{"formula": "Ba2CdAs2", "sg": "Pmmn", "xc": "r2SCAN", "volume [Å³ per atom]": 32.9, "experiment": "Ba2CdAs2 (Cmc21): volume 32.18 Å³/atom (150 K, diffraction)"}
{"formula": "monoclinic Al12Sr2H", "sg": "Pm", "case": "ISPIN = 1", "xc": "r2SCAN", "volume [Å³ per atom]": 19.1}
{"formula": "monoclinic Sc2Cd3O6", "sg": "C2/m", "xc": "r2SCAN", "volume [Å³ per atom]": 13.1}
{"formula": "monoclinic ScNaO2", "sg": "C2/c", "xc": "r2SCAN", "volume [Å³ per atom]": 11.3, "experiment": "ScNaO2 (R-3m): volume 11.77 Å³/atom (diffraction)"}